With PBEsol, we obtain for Cd7SnS4Se4 (Cmmm) a formation energy per atom of -0.50 eV/atom.
Calculations on TiVO4 (I-4m2) (-2% biaxial strain in the (110) plane) with PBEsol yield a calculated VBM–CBM gap of 0.00 eV.
With PBEsol, we obtain for Ce₂NAs (P3m1) a total magnetic moment per atom of 0.50 Bohr magnetons per atom.
With PET-OMat-S (machine-learned potential), we obtain for CuPt-ordered GaAlAs₂ (R3m) (-1.5% uniaxial strain along [1-100]) a cell volume per atom of 23.5 Å³ per atom.
With PBE+D3(BJ), we obtain for In₂GaSe₃ (C2/m) a hole effective mass m_h* harmonically averaged over directions of 0.248 m_e.
With PBE, we obtain for yttrium oxyorthogermanate (C2/c) (-0.8% biaxial strain in the (001) plane) an electron effective mass of 0.47 m_e.
Calculations on Bi₂ScAlO₆ (P4/mmm) (at 4 GPa) with PET-OMat-S (machine-learned potential) yield a cell volume per atom of 11.9 Å³ per atom.
When unstrained CdZnSe2 (alloy, F-43m) is measured, the band gap is 2.1 eV (experimental value quoted from Adachi's 2009 compilation). With HSE06@PBE, we obtain for CdZnSe₂ (R3m) (+2% biaxial strain in the (0001) plane, other dimensions held) a calculated minimum vertical band gap of 1.606 eV.
Calculations on Al₂SSe₂ (P3m1) (at 3 GPa) with PBE+D3(BJ) (remark: doubtful: the result may have an error that comes from the set-up or the analysis) yield a mean first-shell distance ⟨R⟩ for the Al site of 2.470 Å.
With PBE, we obtain for GeSi₃ (R3m) a cell volume per atom of 21.2 Å³ per atom.
With PBE, we obtain for LiAg3Cl2Br2 (P4mm) (+1% uniaxial strain along [100]) a calculated VBM–CBM gap of 0.88 eV.
Calculations on Ga₆Se₅S (Cm) with PBE+D3(BJ) yield a formation energy per atom of -0.59 eV/atom.
With PBE, we obtain for TiBrCl (Fddd) a total magnetic moment per atom of 0.67 Bohr magnetons per atom.
Calculations on AlB2-type yttrium diboride (P6/mmm) (+1.6% biaxial strain in the (0001) plane) with PET-OMat-S (machine-learned potential) (remark: without LO-TO splitting) yield a highest Γ-point phonon frequency of 574 cm⁻¹.
Calculations on Pb₂ZrNbO₆ (Fm3̄m) with AM05 yield a DOS near E_F (about ±0.2 eV) of 0.373 states/eV per atom.
With PET-OMAD-S (machine-learned potential), we obtain for Ag2CuIn (Pmn21) a formation energy per atom of 0.00 eV/atom.
Calculations on TlCu₇O₄ (C2/m) with PBE+D4 (remark: doubtful: it includes the strain energy of another functional's geometry) yield a formation energy per atom of -0.38 eV/atom.
Calculations on Pt₃NiGe₂Si₂ (Pm) with PET-OMat-S (machine-learned potential) yield a shear modulus (VRH average) of 52.00 GPa, an aggregate Young's modulus Y (VRH) of 139.8 GPa, a ν (Hill average) of 0.344, a polycrystalline longitudinal elastic wave velocity v_l of 4.373 km s⁻¹, a polycrystalline transverse sound velocity of 2.132 km s⁻¹ and a θ_D^el of 287.0 K.
With PBE, we obtain for HfCrFe₂ (P4/mmm) a DOS near E_F (about ±0.2 eV) of 1.129 states/eV per atom and a mean Fermi speed of 2.041 10⁵ m/s.
Calculations on NaNS₂ (Imm2) with WC yield an electron effective mass of 1.69 m_e.
Calculations on PtAu (Fd3̄m) with PBE (remark: doubtful: it includes the strain energy of another functional's geometry) yield a formation energy per atom of 0.04 eV/atom.
With PET-OMAD-S (machine-learned potential), we obtain for Hf₂ZrBC₂ (P3m1) (+1% uniaxial strain along [0001]) a cell volume per atom of 13.0 Å³ per atom.
With PET-OMat-S (machine-learned potential), we obtain for Ru₄GeSi₃ (R3) an elastic modulus C44 of 74.40 GPa.
With PBE, we obtain for BaTiO3 (Pm-3m) (on the lattice of BaZrO3) (remark: doubtful) a hole effective mass m_h* harmonically averaged over directions of 1.283 m_e.
With PBEsol, we obtain for Mg2SnSe3 (Immm) a cell volume per atom of 22.6 Å³ per atom.
With PW91, we obtain for an isolated sheet of Re₂SSe₃ (on the lattice of W2SSe3) a DOS near E_F (about ±0.2 eV) of 0.343 states/eV per atom.
Calculations on RuCu9Al2 (P-3m1) (at 5 GPa) with r2SCAN yield a length of lattice vector a of 4.054 Å, a c lattice constant of 9.927 Å, a mass density of 8.543 g/cm³, an average distance from each atom to its closest neighbor of 2.452 Å, a shortest bond length from Cu to its first coordination sphere of 2.427 Å and a longest Cu–neighbour distance in the first coordination sphere of 2.873 Å.
Calculations on CoNiSi₂ (P2₁) (on the lattice of RuNiSi2) with PBE yield a DOS near E_F (about ±0.2 eV) of 0.469 states/eV per atom.
With PBE, we obtain for K4CdP2 (R-3m) a hole effective mass m_h* harmonically averaged over directions of 2.251 m_e.
With SevenNet-0 (machine-learned potential), we obtain for magnesium bismuthide (Pn3̄m) (remark: without LO-TO splitting) a highest Γ-point phonon frequency of 225 cm⁻¹.
With PBE, we obtain for Ba2Zr2N3F3 (P4mm) (-0.5% biaxial strain in the (001) plane) (remark: doubtful: the k-mesh, or the interpolation on it, may be too coarse) a DOS near E_F (about ±0.2 eV) of 0.136 states/eV per atom.
Calculations on Na4SrCS (P-6m2) with PBEsol yield a cell volume per atom of 23.3 Å³ per atom.